revPBE predicts that B₆N₅P (space group R3) (-3.6% (0001) biaxial strain, out-of-plane dimension fixed) has a calculated lowest direct band-gap energy E_dir of 3.476 eV. PBE predicts that HfTa₅C₃Si₃ (space group Cm) (remark: doubtful: it includes the strain energy of another functional's geometry) has a formation energy of -0.45 eV/atom. PET-OMat-S (machine-learned potential) gives PbCd6S7 (space group R3m) a formation energy of -0.60 eV/atom. PBEsol predicts that tetragonal perovskite RuSrO₃ (space group I4/mcm) (+0.75% biaxial strain parallel to (001)) has an out-of-plane strain ε⊥ for the (001) orientation of -0.621 %. PBEsol predicts that pyrochlore Nb₂Cd₂O₇ has a me* of 0.32 m0. optB88-vdW predicts that Zr₂NTe (space group P4/mmm) has a V/N of 19.8 Å^3/atom. vdW-DF-C09 gives Sn₇C₃Ge₄ (space group R3m) an electronic DOS in a window of about ±0.4 eV centered on the Fermi energy of 0.132 states/eV per atom. r²SCAN gives Ba3MgNb2O9 (space group P-3m1) a unit-cell parameter a of 5.782 angstrom, a lattice parameter c of 7.096 angstrom, a calculated density of 6.192 g/cm3, a mean nearest-neighbour (NN) spacing of 2.165 angstrom, a smallest first-neighbour distance of oxygen of 1.925 angstrom and a distance from oxygen to the furthest atom in its first coordination sphere of 2.117 angstrom. Measurements on Ba3MgNb2O9 (P-3m1) find a = 5.77, c = 7.08 Å (hexagonal perovskite, ceramic, X-ray diffraction) and a density of 6.211 g/cm³ (perovskite, theoretical density from lattice constants). GLLB-SC gives PbSiCSe (space group R3m) (at 2 GPa) a me* of 0.37 m0. PBE+U predicts that HgMn₆Li₂O₁₂ (space group P3̄) has a formation energy of -1.85 eV/atom. HSE06@PBE predicts that ZnNaAs (space group P4/nmm) has a calculated energy band gap of 1.27 eV. PBE gives In₃PAsSb (space group Cm) (-2.4% biaxial strain parallel to (001)) a V/N of 29.8 Å^3/atom. PET-OMAD-S (machine-learned potential) predicts that zircon-type LuPO₄ (remark: without LO-TO splitting) has a highest phonon wavenumber at q = 0 (without LO–TO splitting) of 1015 cm^-1. Measurements on LuPO4 (I41/amd) find a highest zone-centre phonon of 1069 cm⁻¹ (single crystal, polarized micro-Raman at room temperature). PBE predicts that Zn₅CdO₆ (space group Cm) (+1.6% biaxial strain parallel to (100)) has a direction-averaged hole mass mh (harmonic mean) of 0.283 m0, a strain energy per atom of 3.180 meV atom⁻¹ and a mean biaxial stress (tension positive) of 2.560 GPa. PBE gives Zr₂Sr₂Sb₃Cl₃ (space group Amm2) a V/N of 31.6 Å^3/atom. LAK gives a freestanding sheet of GeSe (ΔL/L0 = +1.6% along the in-plane direction orthogonal to a shortest lattice vector, other dimensions clamped) (remark: doubtful: the k-points may have missed a band edge, or a crossing of bands) a me* of 0.33 m0. SevenNet-0 (machine-learned potential) predicts that AsNbO₄ (space group Cmmm) has a formation energy of -1.77 eV/atom. PBEsol predicts that LaCuOSe (space group P4/nmm) (on the lattice of LaCuOS) (remark: doubtful) has a me* of 0.54 m0. r²SCAN gives La2CdGeO6 (space group P4/mmm) (remark: doubtful) an electronic DOS in a window of about ±0.2 eV centered on the Fermi energy of 0.056 states/eV per atom. PBEsol predicts that TiWMoHfO₈ (space group Pm) has a V/N of 11.3 Å^3/atom. SCAN gives RuAl2 (space group I4/mmm) (+1% uniaxial strain along [100]) a strain energy per atom of 1.145 meV atom⁻¹ and a uniaxial stress (+ tensile, − compressive) of 2.693 GPa. PBEsol gives Sr2HfTiO6 (space group C2/m) a calculated density of 6.546 g/cm3, a mean nearest-neighbour (NN) spacing of 2.084 angstrom, a unit-cell parameter a of 9.730 angstrom, a lattice parameter b of 5.627 angstrom, a lattice parameter c of 5.657 angstrom and a conventional unit cell angle β of 125.4 degrees. revTPSS gives Co₃RuSi₈ (space group R3̄m) (P = 6 GPa) an electronic DOS in a window of about ±0.4 eV centered on the Fermi energy of 0.325 states/eV per atom. PET-MAD-S 1.6+D3(BJ) (machine-learned potential) predicts that AlSc₂InN₄ (space group P4̄m2) has a V/N of 13.6 Å^3/atom. rev-vdW-DF2 predicts that Mo₃TaS₈ (space group Imm2) has an electronic DOS in a window of about ±0.4 eV centered on the Fermi energy of 0.280 states/eV per atom. HSE06@PBE gives ZrO2 (space group Pca21) (-2.4% uniaxial strain along [100]) a calculated lowest direct band-gap energy E_dir of 6.022 eV. When unstrained ZrO2 (monoclinic, P21/c) is measured, the smallest direct gap is 5.3 eV (electron energy loss spectroscopy). PET-OMAD-S (machine-learned potential) predicts that HgCd₃Te₄ (space group P3m1) has a V/N of 34.4 Å^3/atom. WC predicts that SnFe₃ (space group P6₃/mmc) has a net spin moment of 1.64 Bohr magnetons per atom. In experiments on it, the net moment is 1.7 μB/atom (at 2 K, by SQUID magnetometry, on a single crystal). AM05 gives Al₂Ga₃InP₆ (space group P3m1) a calculated energy band gap of 1.01 eV. SevenNet-l3i5 (machine-learned potential) gives Co₅Ir (space group Amm2) a V/N of 11.6 Å^3/atom. PBE+D3 predicts that AlGaN₂ (space group P3m1) (-1% biaxial strain parallel to (0001)) has a strain energy per atom of 3.170 meV atom⁻¹ and a mean biaxial stress (tension positive) of -4.554 GPa. PBE predicts that TiZrBa₂O₆ (space group P4/mmm) (-2% biaxial strain parallel to (110)) has a unit-cell parameter a of 4.138 angstrom, a lattice parameter c of 8.070 angstrom, a calculated density of 6.128 g/cm3, a mean nearest-neighbour (NN) spacing of 2.179 angstrom, a smallest first-neighbour distance of zirconium of 2.069 angstrom and a distance from zirconium to the furthest atom in its first coordination sphere of 2.109 angstrom.